Formula; Symmetry; measured; Method; Remark; Formation energy from the elements [eV per atom]
Al2 Ir2 La1; No. 139; -; optB86b-vdW; doubtful: it includes the strain energy of another functional's geometry; -0.8
GdNi5; P6/mmm; formation enthalpy -165 kJ/mol (powder, direct synthesis calorimetry); r²SCAN; doubtful: it includes the strain energy of another functional's geometry; -0.3